[HSEsol] MgBr₂ [No. 164]: calculated VBM–CBM gap = 5.71 eV; vs experimental value: band gap 8.2 eV
[r²SCANh] InSb₂Se₄Br [No. 12], at the r2SCAN+rVV10 geometry: calculated VBM–CBM gap = 1.70 eV; vs experimental value: band gap 1.35 eV (UV-vis diffuse reflectance)
[vdW-DF2] Ba3ThSe7 [Imm2]: calculated VBM–CBM gap = 0.70 eV
[r²SCAN0] ZrGeTe₄ [No. 36], at the r2SCAN+rVV10 geometry: calculated VBM–CBM gap = 1.51 eV; vs experimental value: optical gap 0.5 eV (roughly, an indirect gap, at room temperature, from a Tauc plot, on bulk flakes)
[HSE06+D3] K₂Te [No. 225]: calculated VBM–CBM gap = 3.15 eV
[HSE06 hybrid DFT] YbTe [Fm-3m], on the r2SCAN+rVV10 structure: calculated VBM–CBM gap = 0.95 eV; vs experimental value: band gap 1.75 eV (upper end of a quoted experimental range)
[CAM-B3LYP] UO2 [Fm-3m], on the r2SCAN+U structure: calculated VBM–CBM gap = 6.05 eV; vs experimental value: band gap 2.1 eV (fluorite (cubic), single crystal, spectroscopic ellipsometry)
[DD-RSH-CAM with spin-orbit coupling] hexagonal perovskite Ta₄Ba₅O₁₅, r2SCAN-optimized structure: calculated VBM–CBM gap = 5.55 eV; vs experimental value: band gap 3.98 eV (powder, UV-vis diffuse reflectance)
[TASK] half-Heusler ZrNiSn [F-43m], on the r2SCAN structure: calculated VBM–CBM gap = 0.72 eV; vs experimental value: band gap 0.45 eV (half-Heusler, single crystal, optical reflectivity with Kramers-Kronig analysis)
[r²SCAN+rVV10, corrected for spin-orbit coupling] matlockite-type BiOBr: calculated VBM–CBM gap = 2.17 eV; vs experimental value: band gap 2.8 eV (matlockite (PbFCl type), approximate)
[G₀W₀@r²SCAN] KBiSe2 [R-3m], on the r2SCAN+rVV10 structure: calculated VBM–CBM gap = 1.96 eV; vs experimental value: optical gap 1.09 eV (at room temperature, by diffuse reflectance, on a powder)
[DD-r²SCANH] Mg2Si [Fm-3m], on the r2SCAN structure: calculated VBM–CBM gap = 0.70 eV; vs experimental value: band gap 0.77 eV (antifluorite, 0 K, indirect)
[B3LYP] Cu₁₂Sb₄S₁₃ tetrahedrite: calculated VBM–CBM gap = 0.00 eV
[HSEsol] trirutile Ta₂ZnO₆: calculated VBM–CBM gap = 4.51 eV; vs experimental value: Ta2ZnO6 (Pbcn): band gap 4.36 eV
[DFT-LDA] Co₂Na₇O₆ [No. 15]: calculated VBM–CBM gap = 0.00 eV
[G₀W₀@r²SCAN, plus r²SCAN's shift by spin-orbit coupling] gamma-PbCsI₃ [No. 62], at the r2SCAN+rVV10 geometry: calculated VBM–CBM gap = 1.97 eV